According to GGA-PBEsol, orthorhombic ordered Zr0.5Ti1.5N (space group Amm2) has a density of states within about 0.2 eV of the Fermi level of 0.496 states/eV per atom, a shear modulus (Hill average) of 118.5 GPa, a Young's modulus (Hill average) of 298.8 GPa, a Drude plasma energy (mean over directions) of 3.656 eV, a resistivity times mean free path, ρλ (mean over directions) of 13.80 10⁻¹⁶ Ω m² and a Poisson's ratio (Hill average) of 0.261.
According to GGA-PBEsol, cubic magnesium plumbide (space group Fm-3m) has a bulk modulus of 39 GPa. In the lab, Mg2Pb (Fm-3m) shows a bulk modulus of 38.6 GPa.
At the r²SCAN level, rhombohedral NbRuCN (space group R3m) shows a shear modulus (Hill average) of 86.82 GPa, a Young's modulus (Hill average) of 234.8 GPa, an elastic constant C11 of 580.4 GPa, an elastic constant C12 of 218.8 GPa, an elastic constant C13 of 153.5 GPa and an elastic constant C33 of 308.5 GPa.
At the r²SCAN level, half-Heusler AlLiSi (at a pressure of 5 GPa) shows a volume of 16.1 Å³ per atom. Measurements on AlLiSi (F-43m) at ambient pressure find a volume of 17.38 Å³/atom (diffraction).
At the MACE-MPA-0+D3(BJ) (machine-learned potential) level, 2H-tin disulfide (space group P-3m1) ((0001) biaxial strain, ε = +0.8%) shows a volume of 22.4 Å³ per atom.
At the r²SCAN level, AuZn (space group Pm-3m) (on the lattice of CuZn) (remark: without LO-TO splitting) shows a highest zone-center phonon of 244 cm⁻¹.
At the GGA-PBEsol level, tetragonal Ga3P2Sb (space group I-4m2) shows a calculated band gap of 0.44 eV. When Ga3P2Sb (alloy, F-43m) is measured, the band gap is 1.65 eV (film).
According to PET-OMAD-S (machine-learned potential), 4H diamond (C) (space group P63/mmc) has a bulk modulus of 426 GPa. When C (diamond, Fd-3m) is measured, the bulk modulus is 443 GPa (polycrystal, CVD diamond).